Crystal, Symmetry, Functional, V/N [Å³/atom], observed
bismuth scandate, R3m, DFT (PBEsol), 14.2, BiScO3 (C2): volume 13.73 Å³/atom (diffraction)